Simulation summary

formula, symmetry, system, experiment, functional, remark, result
rhombohedral ZnHfO3, "R32, rhombohedral", "F_i⁰ center, 40-atom cell, from the pure elements", -, PBEsol, -, energy of formation -0.2 eV
FeNiB2, Amm2, "(010) surface, 8.6 Å film", -, PBEsol, -, mean nearest-neighbour (NN) spacing 1.925 Å; vertical distance between the film's topmost and bottommost nuclei 7.075 Å; shortest interatomic contact 1.750 Å
w-boron nitride, -, "(10-10) slab, 8.8 Å film", -, PBE, -, ionization energy 6.3 eV
monoclinic zinc metastannate (ZnSnO3), "C2/m, monoclinic", "(001) slab, 22.9 Å film", -, PBE, -, ionization energy 7.7 eV
orthorhombic Ru2Si, "Pnma, orthorhombic", "(001) slab, 11.1 Å film", -, optB86b-vdW, -, electron work function 4.8 eV
monoclinic ordered Ge0.5Si0.5O2, "Pc, monoclinic", "(010) slab, 15.3 Å film", -, PBE0@PBE, -, ionization energy 8.4 eV
rhombohedral NbSSe, "R3m, rhombohedral", -, -, PBE+D3(BJ), -, cell parameter a 3.360 Å; length of lattice vector c 18.12 Å; theoretical density 5.737 g/cm³; mean nearest-neighbour (NN) spacing 2.505 Å; average layer-to-layer distance 6.039 Å
FeSnAs, Pmn21, -, -, PBEsol, -, theoretical bandgap energy 0.0 eV
orthorhombic GaZrH3, "Cmcm, orthorhombic", -, -, PBEsol, -, theoretical bandgap energy 0.0 eV
tetragonal YInGeMoS8, "I-4m2, tetragonal", -, -, PBE, doubtful, DOS within ~0.4 eV of E_F 0.277 states/eV per atom
orthorhombic rhodium germanide (RhGe), "Pnma, orthorhombic", "(100) slab, 5.7 Å film", -, MACE-MPA-0 (machine-learned potential), -, E_surf 1.6 J m-2
ZnTe, F-43m, "(110) surface, 19.3 Å film", ionisation energy 5.76 eV ((110) face), PBEsol, -, ionization energy 5.1 eV
chalcopyrite CuAlS2, I-42d, "(110) surface, 7.5 Å film", -, PBE, -, E_surf 0.5 J m-2
rhombohedral NbBiLi2O6, "R-3, rhombohedral", "Zr_Nb center, 1 in 4", -, r2SCAN, -, total magnetization of the cell 1 μ_B; highest spin magnetic moment among all atomic sites 0.062 μ_B
cotunnite-type calcium hydride, "Pnma, orthorhombic", "(010) slab, 5.4 Å film", -, PBEsol, -, ionization energy 4.5 eV
face-centered cubic zirconium, -, "(111) slab, 7.7 Å film", -, PBE, -, DOS within ~0.2 eV of E_F 1.789 states/eV per atom